| crystal | symmetry | system | experiment | method | remark | result |
|---|---|---|---|---|---|---|
| Br2Cl4PtRa | C2, #5 | - | - | DFT-PBEsol | - | formation energy -1.24 eV/atom |
| SrCa3Zn2 | P4/mmm | (110) surface, 10.5 Å film | - | DFT-PBEsol | - | work function Φ 2.88 eV |
| Fe4Hf5Mo (110) surface | P4/mmm, #123 | 6.6 Å slab | - | r2SCAN+rVV10 | - | work function Φ 4.57 eV |
| Fe2Zr3Si4 | C2/m | (010) surface, 3.9 Å film | - | DFT (r2SCAN) | - | mean density of states in a window of roughly ±0.2 eV centred on E_F 0.603 states/eV per atom |
| Mo5W4 | I4/mmm, #139 | Re dopant on a W site (ReW), 1 of 12 replaced | - | DFT (r2SCAN) | - | energy of substitution 0.06 eV |
| Ga4Mg3Zn | P-1, #2 | - | - | r2SCAN+D4 | - | mean density of states in a window of roughly ±0.4 eV centred on E_F 0.320 states/eV per atom |
| NbS6Se2W3 | Imm2, #44 | Sb dopant on a Se site (SbSe), 1 of 4 replaced | - | r2SCAN+D3(BJ) | - | mean density of states in a window of roughly ±0.4 eV centred on E_F 0.381 states/eV per atom |
| Co3Fe3Hf4Mn2 | P-1, #2 | - | - | hybrid DFT (HSE06) | - | mean density of states in a window of roughly ±0.4 eV centred on E_F 0.330 states/eV per atom; spin polarization around the Fermi energy 14.32 %; maximum local spin moment 3.213 Bohr magnetons |
| O4Sn2Ti | P4_2/mbc, #135 | Tl dopant on a Sn site (TlSn), 1 of 8 replaced | undoped O4Sn2Ti (P42/mbc): band gap 1.5 eV (powder, surface photovoltage spectroscopy) | hybrid DFT (HSE06) | - | computed largest E_g near the Fermi energy 1.328 eV; computed HOMO-LUMO energy gap ΔE_HL 0.000 eV |
| CuGeP2 (110) surface | I-42d, #122 | 3.7 Å slab | - | DFT (r2SCAN) | - | surface energy σ 0.84 J m⁻² |
| CoFePt2 | I4/mmm, #139 | - | - | DFT (r2SCAN) | doubtful: it includes the strain energy of another functional's geometry | formation energy -0.29 eV/atom |
| C3GeSi12 | P1, #1 | neutral missing Si atom (VSi) (site 4 of 12), pure-element reservoirs, 32-atom supercell | - | MACE-MPA-0 (machine-learned potential) | - | E_form 0.26 eV |
| AuGaZr (001) surface | Pnma, #62 | 11.8 Å slab | - | DFT (r2SCAN) | - | surface energy σ 1.99 J m⁻² |
| Cl6GeTlV | P312, #149 | neutral Li interstitial (Li_i), cell size N_atoms = 27 | - | hybrid DFT (HSE06) | - | total spin magnetic moment of the cell 7 Bohr magnetons |
| Fe2Mn5Ni3 | P4/mmm, #123 | - | - | SevenNet-l3i5 (machine-learned potential) | - | second-order elastic constant C44 110.3 GPa; Hill-averaged Poisson ratio 0.336 |
| Br2CaH | P-1, #2 | Te dopant on a Br site (TeBr) (site 2 of 2), 1 of 16 replaced | - | HISS | - | computed largest E_g near the Fermi energy 3.360 eV; computed HOMO-LUMO energy gap ΔE_HL 1.933 eV; total spin magnetic moment of the cell 1 Bohr magnetons; maximum local spin moment 0.650 Bohr magnetons |
| PdPt (11-20) surface | P-6m2, #187 | 9.5 Å slab | - | EAM (force field) | - | surface energy σ 2.20 J m⁻² |
| Hf3N8TaZr4 | R-3m, #166 | Na dopant on a Zr site (NaZr) (site 1 of 2), 1 of 8 replaced | - | DFT (r2SCAN) | - | mean density of states in a window of roughly ±0.4 eV centred on E_F 0.280 states/eV per atom |
| LaNO2Sc2 | P-3m1, #164 | - | - | SevenNet-l3i5 (machine-learned potential) | - | bulk modulus B 147 GPa |
| Ca2MnSe3 | Cmcm | Ga substituting for Mn, 1 in 6 | - | AK13 | doubtful: the moment doesn't fit the electron count, so bands are partly filled on this k-mesh | total spin magnetic moment of the cell 25.36 Bohr magnetons; maximum local spin moment 4.377 Bohr magnetons |
| AlHfNiPd (11-20) surface | P6_3mc, #186 | 10.4 Å slab | - | r2SCAN+rVV10 | - | computed VBM–CBM gap 0.00 eV |
| Pt4SSe7 | P3m1, #156 | - | - | vdW-DF-C09 | - | mean density of states in a window of roughly ±0.4 eV centred on E_F 0.214 states/eV per atom |
| GaMgRu (110) surface | I4mm, #107 | 11.2 Å slab | - | MS1 | - | mean density of states in a window of roughly ±0.2 eV centred on E_F 0.541 states/eV per atom |
| Al3AsInP3 | P1, #1 | Ga dopant on an Al site (GaAl) (site 2 of 3), 1 of 12 replaced | - | BEEF-vdW | doubtful: it includes the strain energy of another functional's geometry | energy of substitution 0.40 eV |